Calculated properties

When WCu2 (P6/mmm) is calculated with GGA-PBEsol, the phonon-limited in-plane resistivity ρab at room temperature is 34.70 micro-ohm cm, the phonon resistivity ρph parallel to c at room temperature is 17.31 micro-ohm cm, the dimensionless electron–phonon coupling λel-ph is 0.451 and the electronic mean free path ℓ at room temperature is 4.293 nm.
We ran r²SCAN on monoclinic Cu2SiS3 (under +5.4% shear between [010] and [100]) (remark: without LO-TO splitting) and found that its highest Γ-point phonon frequency is 558 cm^-1.
When Gd5ScTeO12 (P1, No. 1) is calculated with r²SCAN, the total magnetic moment per atom is 1.84 μ_B/atom.
When Hg2Te2Se3S (Cm) is calculated with LDA (remark: doubtful: it includes the strain energy of another functional's geometry), the enthalpy of mixing ΔH_mix from the C2/m end members HgTeSe2 and HgTeS2 is 4.803 meV/atom.
We ran r²SCAN on Ca3MgCdAl (I4/mmm, No. 139) and found that its density of states within about 0.4 eV of the Fermi energy is 0.589 states/eV per atom, its highest Γ-point phonon frequency of the simulation cell is 220.8 cm^-1 and its enthalpy of mixing ΔH_mix from the P4/mmm end members Ca3Mg2Al and Ca3Cd2Al is 4.117 meV/atom.
We ran r²SCAN on Ca4Cu4SbAs3 (I4mm, No. 107) (at 10 GPa) and found that its volume is 18.1 Å³ per atom.
We ran r²SCAN on Ge2Sn2Si3C (Amm2, No. 38) and found that its density of states within about 0.4 eV of the Fermi energy is 0.081 states/eV per atom and its highest Γ-point phonon frequency of the simulation cell is 539.6 cm^-1.
When NaBaAgSnTe2S2 (C2, No. 5) is calculated with rev-vdW-DF2, the enthalpy of formation is -0.86 eV per atom.
As measured, CuInTe2 (I-42d) has a band gap of 1.0 eV. We ran HISS on CuInTe2 (I-42d) and found that its computed Eg^dir is 1.486 eV.
In the lab, CuC2N2S2 (P-1) shows an ordered moment of 0.3 μB (triclinic chain structure, for Cu, 1.4 K, powder neutron diffraction). When CuC2N2S2 (P-1, No. 2) is calculated with GGA-PBEsol (remark: not the ground state), the highest spin magnetic moment among all atomic sites is 0.457 μB.
We ran mBEEF on LaRu2GeP (I4mm, No. 107) (biaxially strained by -1% in the (001) plane) and found that its density of states within about 0.2 eV of the Fermi energy is 0.430 states/eV per atom, its strain energy is 3.701 meV/atom and its average in-plane normal stress (+ tensile, − compressive) is -3.244 GPa.
When Pt (P63/mmc, No. 194) is calculated with GGA-PBEsol (remark: without LO-TO splitting), the highest Γ-point phonon frequency is 190 cm^-1.
When Sr2Cu3Sn (R-3m, No. 166) is calculated with GGA-PBEsol, the (ρλ)_ab is 16.64 10⁻¹⁶ Ω m², the ρλ along the c-axis is 10.91 10⁻¹⁶ Ω m², the Voigt-Reuss-Hill Poisson ratio ν_VRH is 0.299, the aggregate compressional wave velocity VP is 3.806 km s⁻¹, the speed of sound (shear waves, polycrystal) is 2.037 km s⁻¹ and the Debye temperature (elastic) is 246.4 K.
We ran optB86b-vdW on Rh2NiZn4 (I4/mmm, No. 139) and found that its volume is 14.4 Å³ per atom.
When MgSc2Ta (Cmmm, No. 65) is calculated with BEEF-vdW, the enthalpy of formation is 0.05 eV per atom.
We ran PBEsol+SOC on Co2Ga2Ge (P-3m1, No. 164) and found that its density of states within about 0.2 eV of the Fermi energy is 0.659 states/eV per atom.